First-principles data

We ran PBEsol on ordered PtGe0.25Si0.75 in Pmn21, orthorhombic and found that its density of states within about 0.4 eV of the Fermi level is 0.258 states/eV per atom.
We ran PBE on the S_Se^× defect in CuGaSSe in Cc, monoclinic (32-atom supercell at +0.75% (001) epitaxial strain ({001} in tetragonal indexing), pure-element chemical potentials) and found that its formation energy is -0.16 eV.
We ran SevenNet-l3i5 (machine-learned potential) on LuInO3 in R-3, rhombohedral and found that its volume is 13.4 Å³/atom.
When Co substituting for Rh in YRh2Si2 in I4/mmm (1 in 10) is calculated with rSCAN, the density of states within about 0.4 eV of the Fermi level is 0.425 states/eV per atom.
We ran LDA on the V_Ti^× defect (site 1 of 3) in Ba2SrTi3O9 in P4mm, tetragonal (30-atom supercell, referenced to the pure elements) (remark: doubtful: it includes the strain energy of another functional's geometry) and found that its formation energy is 15.57 eV.
When undoped Nb2O5 (phase not stated) is measured, the band gap is 3.4 eV (approximate). When a neutral O vacancy (next to 3 Nb) in B-Nb2O5 in C2/c (28-atom cell) is calculated with HSE06@PBE, the calculated widest gap near the Fermi level is 3.299 eV and the calculated gap between filled and empty levels is 0.814 eV.
When the (11-20) face of ScAl2P3 in P-6m2, hexagonal (3.6 Å slab) is calculated with PBE (remark: doubtful: it includes the strain energy of another functional's geometry), the surface energy is 0.58 J/m2.
Measurements on GeS2 (I-42d) find a volume of 22.88 Å³/atom (diffraction). When germanium disulfide in P3221, trigonal is calculated with PET-OMAD-S+D3(BJ) (machine-learned potential), the volume is 21.2 Å³/atom.
When the (010) surface of ZrTiNbN3 in Imm2 (6.6 Å film) is calculated with PBEsol, the density of states within about 0.2 eV of the Fermi level is 0.387 states/eV per atom.
We ran PBEsol on ordered In0.4Ga0.6P0.4As0.6 in Cm, monoclinic and found that its density is 5.097 g/cm³, its mean distance to the nearest neighbour is 2.430 Å, its lattice constant a is 21.04 Å, its lattice constant b is 4.055 Å, its lattice constant c is 5.755 Å and its β of the conventional cell is 105.7 °.
When HfSi2GeO8 in P-1, triclinic is calculated with SevenNet-0 (machine-learned potential), the transverse speed of sound in a polycrystal is 4.547 km/s and the elastic Debye temperature is 710.3 K.
When a free-standing 2D crystal of ordered InTe0.25Se0.5S0.25 in Pm, monoclinic (1 monolayer) is calculated with LAK (remark: doubtful), the electron affinity is 4.07 eV.
We ran LDA on the (100) face of ordered Cd0.2Zn0.8Se in I-4m2, tetragonal (4.1 Å slab) (remark: doubtful: it includes the strain energy of another functional's geometry) and found that its surface energy is 0.49 J/m2.
We ran PBEsol+D3(BJ) on MgZnO2 in Pmc21 (remark: doubtful: it includes the strain energy of another functional's geometry) and found that its formation energy is -2.13 eV/atom.
When the V_Te^× defect (site 6 of 6) in a sheet of BiSb3Te6 (20-atom supercell) is calculated with PBEsol+D3(BJ), the calculated gap between filled and empty levels is 0.311 eV.
When Ga4AlIn3Sb8 in R3m is calculated with SevenNet-l3i5 (machine-learned potential), the formation energy is -0.12 eV/atom.
We ran WC on the (110) surface of zinc-blende SiGe in F-43m (15.9 Å film, hydrogen-capped) and found that its electron affinity is 3.51 eV.
We ran PBE on the Mn_Ni defect (next to 3 Ag, 1 Cu, 6 Ni and 4 Sn) in Ni4AgCuSn2 in R-3m, rhombohedral (25% Mn substitution) and found that its lattice constant a is 4.364 Å, its lattice constant c is 21.40 Å, its mean distance from the doped site to its 14 nearest neighbours is 2.874 Å and its change in volume per atom is 3.871 %.
When the P_S defect (site 2 of 7) in ordered GeS1.75Se0.25 in P3m1, trigonal (3.57% P substitution) is calculated with PBEsol+D3 (remark: doubtful), the net spin moment of the cell is 0.169 μB and the largest spin moment on one atom is 0.088 μB.
When the (010) face of LiCoF4 in P21/c, monoclinic (4.8 Å slab) is calculated with PBE (remark: not the ground state), the ionization energy is 7.70 eV.
When 1T-TiSe2 in P-3m1 is calculated with PBE+D3(BJ), the formation energy is -1.12 eV/atom.
We ran MACE-MPA-0 (machine-learned potential) on BaSrTiSnO6 in Pmmm, orthorhombic and found that its shear modulus (Hill average) is 88.21 GPa, its Young's modulus (Hill average) is 220.9 GPa, its highest zone-centre vibration of the computed cell is 705.4 cm⁻¹, its Poisson's ratio (Hill average) is 0.252, its longitudinal speed of sound in a polycrystal is 6.642 km/s and its transverse speed of sound in a polycrystal is 3.824 km/s.
When the V_Ca^× defect in CaRuN2 in R3m, rhombohedral (28-atom supercell, referenced to the pure elements) is calculated with r2SCAN (remark: doubtful: it includes the strain energy of another functional's geometry), the formation energy is 2.65 eV.
When a free-standing 2D crystal of CdMnBrCl3 is calculated with PBE, the largest spin moment on one atom is 4.333 μB.